DFT results

SrCaMn<sub>2</sub>Bi<sub>4</sub> (#99), -1.2% [100] uniaxial strain by DFT (PBEsol) (remark: not the ground state) -> net spin moment 1.0 Bohr magnetons per atom
LiNbO3-type MgSiO<sub>3</sub>, biaxially strained by +2.4% in the (0001) plane by DFT (PBE) -> orientationally averaged effective hole mass (harmonic average) 1.880 m_e, strain energy 15.39 meV per atom, mean in-plane stress σ<sub>∥</sub> (positive = tensile) 11.86 GPa
Ba<sub>2</sub>ZrTiO<sub>6</sub> (#225), -1.2% [001] uniaxial strain by SevenNet-0+D3(BJ) (machine-learned potential) -> strain energy 1.568 meV per atom, uniaxial normal stress (compression negative) -3.038 GPa
2H-AgInO<sub>2</sub>, biaxially strained by -1% in the (0001) plane by DFT-LDA (remark: doubtful) -> orientationally averaged effective hole mass (harmonic average) 1.253 m_e
Cu<sub>2</sub>CoSn (#225), P = 2 GPa by LDA (VWN) -> net spin moment 0.2 Bohr magnetons per atom
SnGeTe2 (R-3m), -1% uniaxial strain along [11-20] by PET-OMat-S (machine-learned potential) -> strain energy 0.271 meV per atom, uniaxial normal stress (compression negative) -0.302 GPa
PbO (#31) by DFT (PBE) -> orientationally averaged effective hole mass (harmonic average) 2.092 m_e
V<sub>3</sub>PdCu<sub>3</sub>Mg (#99), using the V<sub>3</sub>PdCu<sub>3</sub>Zn cell parameters by DFT (PBEsol) -> DOS near E<sub>F</sub> (about ±0.2 eV) 0.585 states/eV per atom
WRuAgAl (#216), using the TaRuAgAl cell parameters by DFT (PBEsol) -> Fermi-surface average of v<sub>F</sub> 2.867 10⁵ m/s
Al<sub>2</sub>NP (#156) by DFT-LDA (remark: doubtful: it includes the strain energy of another functional's geometry) -> formation energy per atom -0.9 eV per atom
PbSiGe<sub>2</sub> (#160) by PET-OMat-S (machine-learned potential) -> G<sub>H</sub> 23.12 GPa, Young's modulus E in the Hill approximation 59.44 GPa, elastic stiffness constant C<sub>11</sub> 76.92 GPa, elastic stiffness constant C<sub>12</sub> 30.50 GPa, elastic stiffness constant C<sub>13</sub> 29.02 GPa, elastic stiffness constant C<sub>33</sub> 84.81 GPa
Ag<sub>3</sub>CuAu<sub>2</sub>Sn<sub>2</sub> (#38) by PET-OMat-S (machine-learned potential) -> frequency of the lowest Γ-point optical mode (negative values denote imaginary frequencies) 35.13 cm^-1
Pb2ZrTiO6 (Pmm2), -0.5% biaxial strain in the (100) plane by DFT (PBEsol) -> strain energy 0.506 meV per atom, mean in-plane stress σ<sub>∥</sub> (positive = tensile) -1.006 GPa
In<sub>4</sub>Al<sub>2</sub>P<sub>3</sub>Sb<sub>3</sub> (#156), +0.75% [0001] uniaxial strain by DFT (PBEsol) -> average transverse strain -0.171 %
AuFeTe<sub>2</sub> (#164) by PET-OMat-S (machine-learned potential) -> volume 21 Å^3/atom
WMoO<sub>6</sub> (#103) by DFT (PBEsol) (remark: doubtful) -> effective mass of electrons 0.24 m_e
NiAg<sub>3</sub> (#25) by EAM (force field) -> volume 16 Å^3/atom
NiTa2 (Fm-3m), +1.6% uniaxial strain along [001], other dimensions held by EAM (force field) -> strain energy 1.354 meV per atom, uniaxial normal stress (compression negative) 1.601 GPa
beta-NaS (#194), biaxially strained by +0.5% in the (0001) plane by DFT (PBEsol) -> volume 22 Å^3/atom; vs measured: unstrained NaS (R-3m): volume 26.23 Å³/atom (diffraction)
Zn<sub>3</sub>S<sub>2</sub>Te (#156) by PBE0 -> computed E<sub>g</sub>^dir 2.064 eV
ZrTi3O8 (C222), +1.6% biaxial strain in the (010) plane by r2SCAN meta-GGA (remark: doubtful) -> orientationally averaged effective hole mass (harmonic average) 2.176 m_e
GaP, isolated sheet by HSE03 -> electron affinity 3.7 eV
WMo<sub>3</sub>S<sub>4</sub>Se<sub>4</sub> (#156), [11-20], [1-100] shear strain component = +5.4% by HSE06@PBE -> computed E<sub>g</sub>^dir 1.163 eV
HfSn<sub>2</sub>SiO<sub>8</sub> (#65), biaxially strained by -1.5% in the (001) plane by revTPSS -> orientationally averaged effective hole mass (harmonic average) 1.757 m_e, strain energy 6.798 meV per atom, mean in-plane stress σ<sub>∥</sub> (positive = tensile) -5.776 GPa
wurtzite GaAs, -1.5% [11-20] uniaxial strain by r2SCAN meta-GGA -> volume 23 Å^3/atom; vs measured: unstrained GaAs (F-43m): volume 22.59 Å³/atom (diffraction)
Fe (Fm-3m), +4.5% biaxial strain in the (110) plane by MEAM (force field) -> strain energy 24.26 meV per atom, mean in-plane stress σ<sub>∥</sub> (positive = tensile) 8.175 GPa
InAlPAs (#160), +3% biaxial strain in (0001), no Poisson relaxation by PET-OMat-S (machine-learned potential) -> strain energy 19.46 meV per atom, mean in-plane stress σ<sub>∥</sub> (positive = tensile) 3.888 GPa
HfN (#225), using the TiN cell parameters by revTPSS -> DOS near E<sub>F</sub> (about ±0.2 eV) 0.242 states/eV per atom, Fermi-surface average of v<sub>F</sub> 12.88 10⁵ m/s
LaSH (P4/nmm) by HSE06 hybrid DFT -> computed E<sub>gap</sub> 0.7 eV
In<sub>2</sub>SeS (#160) by PBE0@PBE -> computed E<sub>gap</sub> 1.7 eV
Au by r2SCAN+rVV10 -> elastic stiffness constant C<sub>44</sub> 30.59 GPa, Poisson's ratio from the Hill-averaged bulk and shear moduli 0.438, aggregate compressional wave velocity V<sub>P</sub> 3.197 km s⁻¹, transverse wave speed c<sub>T</sub> in a polycrystalline solid 1.058 km s⁻¹, θ<sub>D</sub>^el 138.5 K; vs measured: C44 42 GPa (fcc), Poisson's ratio 0.4 (298 K), longitudinal speed of sound 3.25 km/s (polycrystal), transverse speed of sound 1200 m/s (293 K, hard-drawn), Debye temperature 162 K (fcc)
NbHf<sub>3</sub>O<sub>8</sub> (#10) by r2SCAN meta-GGA -> volume 12 Å^3/atom